Computed values

Rh2O3(II)-type Fe2O3 (Pbcn), +1% uniaxial strain along [100]
functional: DFT (PBEsol)
remark: doubtful
V/N: 8.2 Å3/atom
experiment: unstrained Fe2O3 (R-3c): volume 10.09 Å³/atom (diffraction)

ordered Mg0.5Cd0.5S (P3m1)
functional: hybrid DFT (HSE06)
computed bandgap: 3.04 eV